Computed values

Q: What does PBE give for α-BiFeO3 (uniaxial strain ∥ [11-20]: -0.5%) (remark: not the ground state)?
A: The density of states N(E) averaged over approximately E_F ± 0.2 eV is 0.603 states/eV per atom, the spin polarization ratio near the Fermi energy is -56.55 %, the maximum atom-resolved spin moment is 3.351 μB, the strain energy is 0.147 meV per atom and the uniaxial stress (tension positive) is -0.600 GPa.
As measured, BiFeO3 (R3c) has an ordered moment of 3.9 μB (for Fe, give or take 0.2, including the spin that spreads onto neighbouring oxygen, at 5 K, by inelastic neutron scattering, on a single crystal).

Q: What does LDA give for a 2D sheet of CrSe2 (uniaxial ΔL/L_0 = +2% along the in-plane direction orthogonal to a shortest lattice vector)?
A: The density of states N(E) averaged over approximately E_F ± 0.2 eV is 0.872 states/eV per atom, the spin polarization ratio near the Fermi energy is 88.54 %, the maximum atom-resolved spin moment is 2.278 μB, the strain energy is 2.134 meV per atom and the uniaxial stress (tension positive) is 1.084 N/m.

Task: estimate the PBE result for Ti2Ru3RhAl2 (space group P4/mmm, tetragonal).
Answer: density of states N(E) averaged over approximately E_F ± 0.2 eV 0.347 states/eV per atom

Q: What does LDA give for ordered Hf0.25Ti0.75Si (space group Pm, monoclinic) (+1% (001) biaxial strain)?
A: The density of states N(E) averaged over approximately E_F ± 0.2 eV is 0.308 states/eV per atom.

Task: estimate the LDA result for TaTiS2Se2 (space group P-6m2, hexagonal).
Answer: density of states N(E) averaged over approximately E_F ± 0.2 eV 0.505 states/eV per atom

Q: What does PBEsol give for CSi5 (space group P3m1, trigonal)?
A: The density of states N(E) averaged over approximately E_F ± 0.2 eV is 0.141 states/eV per atom, the Voigt–Reuss–Hill shear modulus is 55.76 GPa, the Young's modulus (Voigt–Reuss–Hill average) is 141.3 GPa, the elastic stiffness constant C11 is 153.3 GPa, the elastic stiffness constant C12 is 52.87 GPa and the elastic stiffness constant C13 is 67.00 GPa.

Task: estimate the PBEsol result for ThTc2Si2 (space group I4/mmm, tetragonal) (-1.6% (001) biaxial strain).
Answer: density of states N(E) averaged over approximately E_F ± 0.2 eV 0.965 states/eV per atom, strain energy 4.043 meV per atom and average of the two in-plane principal stresses (tension taken as positive) -2.652 GPa

Task: estimate the PBE result for Ga2NAs (space group P3m1).
Answer: density of states N(E) averaged over approximately E_F ± 0.2 eV 0.147 states/eV per atom

Q: What does AM05+U give for ScTi3C4 (space group Cmmm, orthorhombic)?
A: The density of states N(E) averaged over approximately E_F ± 0.2 eV is 0.265 states/eV per atom.

Q: What does r2SCAN give for T′-La2PdO4 (space group I4/mmm) (at 8 GPa) (remark: doubtful)?
A: The density of states N(E) averaged over approximately E_F ± 0.2 eV is 0.251 states/eV per atom.

Q: What does LDA give for MoGeSi (space group I4mm, tetragonal) (+1.5% (001) biaxial strain) (remark: doubtful)?
A: The density of states N(E) averaged over approximately E_F ± 0.2 eV is 0.123 states/eV per atom.

Task: estimate the LAK result for CaMgHf2P4 (space group P4/mmm, tetragonal) (remark: doubtful).
Answer: density of states N(E) averaged over approximately E_F ± 0.2 eV 0.180 states/eV per atom